Computed values

- orthorhombic TiSi$_{2}$AsPS$_{2}$ [No. 62]: r²SCAN volume per atom 21.9 Å^3/atom
- half-Heusler ZrNiGe [No. 216]: r²SCAN volume per atom 16.7 Å^3/atom
- SrCu7Mn4Ge4PSe15 [P1]: r²SCAN volume per atom 23.1 Å^3/atom
- triclinic Ba$_{6}$Mo$_{5}$O$_{20}$(AsO$_{4}$) [No. 2]: r2SCAN+U volume per atom 16.7 Å^3/atom
- LiIr4Al3 [I4/mmm]: r2SCAN+rVV10 volume per atom 12.9 Å^3/atom
- TlAg6V5F36 [C2/m]: r²SCAN volume per atom 15.3 Å^3/atom
- tetragonal MoPt$_{3}$ [No. 139]: r²SCAN volume per atom 15.2 Å^3/atom
- tetragonal sodium vanadium trioxide [No. 99]: r2SCAN+rVV10 volume per atom 11.3 Å^3/atom [lab value: NaVO3 (Cc): volume = 13.74 Å³/atom (diffraction)]
- tetragonal Mg$_{12}$Zn$_{2}$AlMoTe$_{16}$ [No. 121]: r2SCAN+rVV10 volume per atom 32.5 Å^3/atom
- C15 LaRh$_{2}$ [No. 227]: r²SCAN volume per atom 18.6 Å^3/atom [lab value: volume = 18.63 Å³/atom (diffraction)]
- rhombohedral LaHf$_{2}$TaC$_{2}$N$_{2}$ [No. 166]: r²SCAN volume per atom 12.9 Å^3/atom
- monoclinic CaHg$_{3}$Cd$_{3}$O$_{6}$(OH)Cl [No. 8]: r2SCAN+rVV10 volume per atom 15.5 Å^3/atom
- La2NdCuAl2O9 [P2/c]: r²SCAN volume per atom 11.0 Å^3/atom
- tetragonal ScTaCN [No. 129]: r²SCAN volume per atom 11.2 Å^3/atom
- orthorhombic Nb$_{3}$W$_{2}$SiB$_{2}$ [No. 42]: r²SCAN volume per atom 13.5 Å^3/atom
- orthorhombic LaBiIn$_{2}$S$_{6}$ [No. 31]: r2SCAN+rVV10 volume per atom 23.9 Å^3/atom
- orthorhombic LiCuP$_{2}$N$_{4}$ [No. 20]: r²SCAN volume per atom 9.7 Å^3/atom
- monoclinic Zr$_{2}$GeSeS$_{4}$ [No. 11]: r²SCAN volume per atom 25.6 Å^3/atom
- tetragonal Ni$_{4}$RuAlTe$_{2}$ [No. 139]: r²SCAN volume per atom 17.4 Å^3/atom
- trigonal Sc$_{6}$Rh$_{8}$Pb$_{3}$ [No. 156]: r²SCAN volume per atom 17.7 Å^3/atom
- trigonal strontium monoxide [No. 164]: revTPSS volume per atom 17.3 Å^3/atom [lab value: SrO (Fm-3m): volume = 17.19 Å³/atom (298 K, diffraction)]
- monoclinic Ca$_{2}$HfSiO$_{6}$ [No. 14]: r²SCAN volume per atom 10.9 Å^3/atom
- trigonal Hf$_{4}$Ti$_{3}$In$_{2}$PbB$_{6}$N$_{2}$ [No. 156]: r²SCAN volume per atom 13.2 Å^3/atom
- tetragonal Ti$_{2}$Ni$_{2}$Pt [No. 139]: r²SCAN volume per atom 13.6 Å^3/atom
- FeNi6Al [P4/mmm]: r²SCAN volume per atom 10.9 Å^3/atom
- cubic perovskite AgNiF$_{3}$: r2SCAN+U volume per atom 12.3 Å^3/atom
- cubic SrRh [No. 221]: r²SCAN volume per atom 23.0 Å^3/atom
- monoclinic Nb$_{2}$Ni$_{5}$Cu [No. 6]: r²SCAN volume per atom 12.2 Å^3/atom
- monoclinic calcium iridate [No. 14]: r²SCAN volume per atom 11.4 Å^3/atom [lab value: CaIrO3 (Cmcm): volume = 11.34 Å³/atom (298 K, diffraction)]
- orthorhombic CsY$_{3}$Ge$_{5}$ [No. 63]: PBEsol volume per atom 26.2 Å^3/atom
- orthorhombic UReB$_{4}$ [No. 65]: r²SCAN volume per atom 10.3 Å^3/atom
- orthorhombic MgNi$_{2}$O$_{4}$ [No. 66]: r2SCAN+U volume per atom 9.9 Å^3/atom